MACE-MPA-0 (machine-learned potential) run on lithium osmium chloride LiOsCl6 in R-3m, at 1 gigapascals finished: volume = 27.4 Å³/atom
PET-OMat-S (machine-learned potential) run on CaLaPt2Ni6B2 in P6/mmm, ε_biax = -2% in the (0001) plane finished: volume = 13.4 Å³/atom
GGA-PBEsol run on TiSi4C5 in R3m, +1% uniaxial strain along [1-100] finished: volume = 10.9 Å³/atom
CHGNet 0.3.0 (machine-learned potential) run on hanawaltite (Hg7O3Cl2), ε_biax = -1% in the (001) plane finished: volume = 25.3 Å³/atom; vs observed: unstrained Hg7O3Cl2 (Pbcm): volume 22.02 Å³/atom (diffraction)
rVV10 run on C18H12ClN3O3 in P-1 finished: volume = 9.9 Å³/atom; vs observed: volume 10.51 Å³/atom (293 K, diffraction)
MACE-MPA-0 (machine-learned potential) run on niobium vanadium carbide Nb4VC3 in P63/mmc finished: volume = 13.0 Å³/atom
PET-MAD-S 1.6+D3(BJ) (machine-learned potential) run on C4H5BrIN3 in P-1 finished: volume = 13.8 Å³/atom
GGA-PBEsol run on SrGaP2O8 in C2/m finished: volume = 12.7 Å³/atom